Q: What does rSCAN give for MnY2S4 in Fd-3m (uniaxially strained by +2% along [001])?
A: The computed bandgap is 1.2 eV.

Q: What does WC give for TiCd6O8 in Fm-3m (under 6 GPa pressure)?
A: The computed Eg (direct) is 0.266 eV.

Task: estimate the r2SCAN result for InZn2SrGe in I4mm.
Answer: formation energy from the elements -0.4 eV/atom

Q: What does r2SCAN give for Zn2Ag3CuSi2S8 in P1 (uniaxially strained by +2% along [010])?
A: The volume per atom is 20 Å³ per atom.

Q: What does r2SCANh give for CdI2-type SiS2 in P-3m1 (+6.75% shear strain between [0001] and [11-20])?
A: The computed bandgap is 2.2 eV.

Task: estimate the r2SCAN result for B11 TiAu in P4/nmm (-1.5% biaxial strain in the (110) plane).
Answer: reflectance at 589 nm 55.44 %, refractive index at 589 nm 3.678, k at 589 nm 3.337, refractive index at 193 nm 1.408 and k at 193 nm 2.475

Task: estimate the rVV10 result for C6H18N8O6Te2 in P-1 (remark: doubtful: two programs disagree under rVV10).
Answer: volume per atom 10 Å³ per atom

Q: What does HISS give for UAs in Fm-3m?
A: The net magnetic moment μ is 1.5 μB/atom.

Q: What does r2SCAN give for NiRu9 in P-6m2 ((0001)-plane biaxial strain: -2.4%)?
A: The lattice strain Δd/d0 of the (0001) planes is 1.386 %.

Task: estimate the PBEsol result for Zn3Pt12Cr in P4/mmm.
Answer: volume per atom 14 Å³ per atom

Q: What does HISS give for Ga2Mn2Y2B in C2/m ((100)-plane biaxial strain: -0.5%) (remark: doubtful: it relaxed to a cell whose proportions differ from the given one's by over 8%)?
A: The D(E) averaged from about 0.2 eV below to about 0.2 eV above EF is 0.263 states/eV per atom, the E_strain is 0.612 meV/atom and the average in-plane stress (σxx + σyy)/2 (tensile > 0) is -1.004 GPa.

Q: What does HSE06 give for CsCl-type yttrium antimonide in Pm-3m?
A: The D(E) averaged from about 0.2 eV below to about 0.2 eV above EF is 0.418 states/eV per atom.

Task: estimate the PBEsol+DMFT result for dichromium carbide in I4/mcm.
Answer: maximum long-time d-shell magnetic moment in the paramagnetic phase 0.194 μB, max. instantaneous d moment 1.881 μB and QP mass enhancement 1.243

Q: What does PET-OMat-S (machine-learned potential) give for Sn2CaRb2Se4 in C2/m?
A: The frequency of the lowest Γ-point optical mode (negative values denote imaginary frequencies) is 22.49 cm^-1.

Q: What does r2SCANh give for VYSe4 in I41/a?
A: The computed bandgap is 0.9 eV.

Q: What does LDA give for NiOsSc2 in P4/mmm?
A: The formation energy from the elements is -0.5 eV/atom.

Q: What does HSE06+D3(BJ) give for LiH4PCO3 in P21/c (+2.4% uniaxial strain along [010])?
A: The volume per atom is 10 Å³ per atom.
In experiments on unstrained LiH4PCO3 (P21/c), the volume is 9.95 Å³/atom (85 K, diffraction).

Q: What does TPSS give for ZnMg3CsPAs2 in Pmm2?
A: The orientationally averaged effective hole mass (harmonic average) is 0.407 m₀.

Task: estimate the r2SCAN result for Fe2PdTe4 in C2/m (all spins aligned parallel) (remark: doubtful).
Answer: volume per atom 23 Å³ per atom

Task: estimate the vdW-DF result for HfFe2Ge in Fm-3m (remark: doubtful: differences from other cells or methods may come from unequal k-meshes, smearings or other settings).
Answer: bulk elastic modulus 218 GPa

Q: What does PBEsol give for Au2GeSe3 in Cc?
A: The volume per atom is 24 Å³ per atom.

Q: What does r2SCAN+D3(BJ) give for C2N4O4Te3 in C2/c (-2.4% uniaxial strain along [010])?
A: The computed Eg (direct) is 0.688 eV.

Q: What does HSE06 give for alpha-Sr2CrO4 in I4/mmm (spins up-up-down) (remark: doubtful)?
A: The computed bandgap is 0.6 eV.
In the lab, Sr2CrO4 (I4/mmm) shows a band gap of 0.3 eV (film, in-plane optical conductivity).

Q: What does GW (G0W0 from r2SCAN) give for a 2D sheet of GeBiSbTe4?
A: The computed bandgap is 0.8 eV.